tetragonal InTe (space group I4/mcm), Se dopant on a Te site, doped with 25% selenium and biaxially strained by +1% in the (001) plane by GGA-PBE -> calculated gap between filled and empty levels 0.000 eV
trigonal GeSi$_2$ (space group P-3m1), neutral Ge vacancy, biaxially strained by -1.2% in the (0001) plane ({111} in cubic notation), cell of 54 atoms by GGA-PBEsol -> mean outward shift of the defect site's first shell of neighbours -0.319 Å, largest shift of a host atom 0.431 Å
gamma-InSe, two-dimensional (2D) nanosheet, 3L by PBE+D3 -> ionization potential 5.47 eV
rhombohedral LaGaO$_3$ (space group R-3c) by PBEsol+D3 (remark: doubtful: it includes the strain energy of another functional's geometry) -> energy of formation -2.87 eV per atom
hexagonal TaNb$_2$N$_3$ (space group P-6m2), Bi dopant on a Nb site, +1.5% biaxial strain in the (0001) plane, 1/8 doping by GGA-PBEsol -> lattice constant a 2.975 Å, lattice constant c 8.698 Å, mean distance from the doped site to its 6 nearest neighbours 2.419 Å, change in volume per atom 1.817 %
RuAl$_2$, thin (10-10)-oriented layer, ~15 Å thick ({211} of the parent cubic lattice), outermost Al replaced by Ge by revPBE -> density of states within about 0.2 eV of the Fermi level 0.598 states/eV per atom
orthorhombic GeS, two-dimensional (2D) nanosheet, 2L by HSE -> electron affinity 3.16 eV [expt.: GeS (Pnma): electron affinity 4.11 eV (photoemission ionisation energy minus band gap)]
Al5GaN6 (space group P31m) by GGA-PBEsol (remark: without LO-TO splitting) -> top optical phonon 723 cm⁻¹
monoclinic TiSiO$_4$ (space group P2), neutral Ti vacancy (site 2 of 2), supercell size: 36 atoms by GGA-PBE -> net spin moment of the cell 4 μB, largest spin moment on one atom 0.739 μB
rhombohedral Hg$_5$Se$_2$Te$_3$ (space group R3m) by GGA-PBE -> energy of formation -0.17 eV per atom
trigonal TiSnSe$_4$ (space group P-3m1), Al dopant on a Ti site, +1% biaxial strain in the (0001) plane, 1/4 doping by SevenNet-l3i5 (machine-learned potential) (remark: doubtful: it includes the strain energy of another functional's geometry) -> substitution energy 1.44 eV
monoclinic Ga$_4$Al$_2$SbP$_2$N$_3$ (space group Pm) by GGA-PBEsol (remark: doubtful: the cell and its end members may not have kept one structure) -> energy of mixing from Ga4Al2P3N3 and Ga4Al2Sb3N3 in the Pm structure 96.23 meV/atom